Computed values

| Compound | Space group | Case | experimental value | Method | Remark | Result |
|---|---|---|---|---|---|---|
| rhombohedral cobalt | R-3m, #166 | - | Co (P63/mmc): ordered moment 1.71 μB (powder, for Co) | r²SCAN | - | DOS near EF (about ±0.2 eV) 0.830 states/eV per atom; average vF 3.704 10⁵ m/s; spin polarization ratio near the Fermi energy -69.29 %; highest spin moment of any atom 1.882 μB |
| trigonal CaMg2P2O8 | P-3, #147 | - | - | optB88-vdW | - | theoretical band gap 4.95 eV |
| tetragonal Fe2CoZn | P4mm, #99 | - | - | RPA@PBEsol | doubtful: it includes the strain energy of another functional's geometry | E_f -0.03 eV atom⁻¹ |
| monoclinic Cu2CdSiSeTe3 | Cm, #8 | -2% uniaxial deformation along [100] | - | HISS | - | theoretical band gap 1.74 eV |
| orthorhombic Ti4Pt4Ge3Si | Amm2, #38 | - | - | PBEsol | without LO-TO splitting | maximum zone-center phonon frequency (no LO-TO splitting) 330 cm^-1 |
| LaSc2Ga3 | P4/mmm | +1.6% biaxial strain in the (001) plane | - | vdW-DF-cx | - | lowest zone-centre optic mode frequency (negative when imaginary) 75.48 cm^-1 |
| orthorhombic ordered ZnS0.4Te0.6 | Imm2, #44 | - | - | PET-MAD-S 1.6 (machine-learned potential) | - | K0 55 GPa |
| SrN | C2/m | - | a = 13.46, b = 3.81, c = 6.723 Å (diffraction, on the paper's own axes) | r²SCAN | - | unit-cell edge length a 13.57 Å; lattice parameter b 3.768 Å; c 6.731 Å; ρ_calc 3.936 g/cm³; ⟨dNN⟩ 2.229 Å; interaxial angle β in the conventional cell 94.81 degrees |
| tetragonal Hf4AgZn | P4/mmm, #123 | - | - | MACE-MPA-0 (machine-learned potential) | - | VRH shear modulus G 50.23 GPa; aggregate Young's modulus Y (VRH) 131.8 GPa; elastic tensor component C11 189.6 GPa; elastic tensor component C12 65.22 GPa; elastic tensor component C13 104.2 GPa; elastic tensor component C33 131.4 GPa |
| tetragonal Sr4PBiO | I4mm, #107 | - | - | r²SCAN | doubtful | hole effective mass mh* harmonically averaged over directions 0.360 m₀ |
| ThCr2Si2-type BaRu2As2 | I4/mmm, #139 | - | - | r2SCAN+rVV10 | - | DOS near EF (about ±0.2 eV) 0.341 states/eV per atom |
| Ge3Sn6C | R3m | at 3 GPa | - | PET-OMAD-S (machine-learned potential) | - | V/N 25.6 Å³/atom |